Sr$_{2}$CdO$_{3}$ (No. 71) / hybrid DFT (HSE06) / calculated min. direct gap: 3.549 eV
Hf$_{2}$NSe (No. 160) / MACE-MPA-0 (machine-learned potential) (remark: without LO-TO splitting) / maximum zone-center phonon frequency (no LO-TO splitting): 445 1/cm
Tl$_{2}$SiCl$_{6}$ (No. 225) / hybrid DFT (HSE06) / calculated bandgap: 4.51 eV
Ga$_{4}$S$_{4}$TeSe (No. 44) / hybrid DFT (HSE06) (remark: doubtful: it includes the strain energy of another functional's geometry) / Ga$_{2}$S$_{2}$Te–Ga$_{2}$S$_{2}$Se mixing energy (I41md endmembers as reference): 1.719 meV/atom
TiNbCu$_{4}$Al$_{2}$ (No. 25) / DFT-PBEsol / ρ(300 K): 42.7 μΩ·cm
MgHgS2 (Pmc21) / DFT-PBEsol / lowest zone-centre optic mode frequency (negative when imaginary): 24.27 1/cm
Y$_{3}$AsTe$_{2}$ (No. 164), under biaxial strain of +0.75% in the (0001) plane / TM / density of states N(E) averaged over approximately E$_{F}$ ± 0.2 eV: 0.449 states/eV per atom / E$_{strain}$: 0.887 meV/atom / mean in-plane stress σ$_{∥}$ (positive = tensile): 0.687 GPa
HfSe$_{2}$ (No. 166), under 2 GPa pressure / HSE06+D3 (remark: doubtful: two programs disagree under rev-vdW-DF2) / calculated bandgap: 0.78 eV; vs experimental value: HfSe2 (1T) at ambient pressure: band gap 1.1 eV (indirect)
Ti$_{2}$Co$_{2}$Cu (No. 71) / r2SCAN+rVV10 / density of states N(E) averaged over approximately E$_{F}$ ± 0.2 eV: 0.967 states/eV per atom
HfAu$_{5}$ (No. 189) / PET-OMat-S (machine-learned potential) (remark: without LO-TO splitting) / maximum zone-center phonon frequency (no LO-TO splitting): 133 1/cm
AlIn2Se2P2 (C2/m) / hybrid DFT (HSE06) (remark: without LO-TO splitting) / maximum zone-center phonon frequency (no LO-TO splitting): 341 1/cm
MgSiO3 (P21/m) / RPA@r2SCAN / E$_{f}$: -3.07 eV per atom; vs experimental value: MgSiO3 (enstatite (orthorhombic), Pbca): formation enthalpy -1545.6 kJ/mol (298.15 K)
Zr$_{6}$AgP$_{2}$ (No. 189) / DFT (r2SCAN) / crystallographic density D$_{x}$: 6.727 g/cc / mean distance to the closest neighbouring atom: 2.788 angstrom / unit-cell parameter a: 7.402 angstrom / c-axis length: 3.732 angstrom / mean bond length between the Ag site and its 6 nearest neighbours: 2.724 angstrom
AlPd2Ga (Cmcm) / r2SCAN+SOC / cell volume per atom: 14.3 Å³ per atom
SrTlAlTeSe3 (Aem2) / DFT-PBEsol / bulk modulus B: 28 GPa
Lu$_{2}$H$_{2}$ClI$_{3}$ (No. 156) / HSE06+D3 / calculated min. direct gap: 4.264 eV
AgCdScSe$_{3}$ (No. 8) / DFT-PBEsol (remark: doubtful) / static dielectric constant ε$_{0}$: 10.7
CoNiCu (No. 107) / SevenNet-0 (machine-learned potential) / VRH shear modulus G: 55.12 GPa / Hill-averaged Young's modulus: 151.5 GPa / c$_{11}$: 291.4 GPa / c$_{12}$: 154.6 GPa / c$_{13}$: 175.4 GPa / c$_{33}$: 224.8 GPa
TaZnSi$_{2}$ (No. 123), at the lattice parameters of TaZnAl$_{2}$ / rev-vdW-DF2 / calculated bandgap: 0.00 eV
Ba2AuIn3 (Cm), at 8 GPa / DFT (r2SCAN) (remark: without LO-TO splitting) / maximum zone-center phonon frequency (no LO-TO splitting): 167 1/cm
CaHfN$_{2}$ (No. 129) / DFT (LDA) (remark: doubtful) / average electron effective mass: 0.33 m₀
W$_{8}$Al$_{3}$C (No. 89) / DFT (r2SCAN) / E$_{f}$: 0.29 eV per atom
Tl2SBr6 (Fm-3m) / LAK / cell volume per atom: 31.5 Å³ per atom
In$_{3}$Al$_{2}$As$_{5}$ (No. 119), at the lattice parameters of In$_{3}$Al$_{2}$P$_{5}$ / DFT (r2SCAN) / calculated min. direct gap: 1.323 eV
TaP (No. 109), -1.6% axial strain in the [110] direction / SG4 (remark: without LO-TO splitting) / maximum zone-center phonon frequency (no LO-TO splitting): 413 1/cm; vs experimental value: unstrained TaP (non-centrosymmetric body-centred tetragonal (NbAs type), I41md): highest zone-centre phonon 410.9 cm⁻¹ (single crystal, 300 K, polarized micro-Raman)
KCuC$_{2}$ (No. 123) / SevenNet-l3i5 (machine-learned potential) / c$_{44}$: 1.02 GPa / polycrystalline Poisson's ratio ν (Hill average): 0.327
Li$_{2}$O (No. 62) / DFT (LDA) / cell volume per atom: 7.5 Å³ per atom; vs experimental value: Li2O (Fm-3m): volume 8.26 Å³/atom (diffraction)
TiS$_{2}$ (No. 205) / DFT (LDA) / calculated bandgap: 0.00 eV; vs experimental value: TiS2 (C6 (CdI2 type), P-3m1): optical gap 0.7 eV (298 K, near-stoichiometric, slightly Ti-rich)
ScAg$_{2}$In$_{4}$ (No. 123) / hybrid DFT (HSE06) / cell volume per atom: 22.3 Å³ per atom
CdAlSbSe (No. 160), under biaxial strain of -1% in the (0001) plane / GW (G0W0 from HSE06) / calculated min. direct gap: 1.569 eV
Zr$_{3}$C$_{2}$ (No. 164), under biaxial strain of +1.5% in the (11$\bar{2}$0) plane / DFT (LDA) / cell volume per atom: 15.3 Å³ per atom
TiWC (No. 8) / PET-OMAD-S (machine-learned potential) / bulk modulus B: 249 GPa